Q: What does PBEsol give for Zn$_{5}$MgO$_{6}$ (space group P3m1, trigonal) (+2% (0001) biaxial strain)?
A: The volume is 12.1 Å³ per atom.

Task: estimate the GFN1-xTB (tight binding) result for hexagonal gallium nitride (+2.4% (11$\bar{2}$0) biaxial strain).
Answer: volume 13.4 Å³ per atom
When unstrained GaN (P63mc) is measured, the volume is 11.52 Å³/atom (diffraction).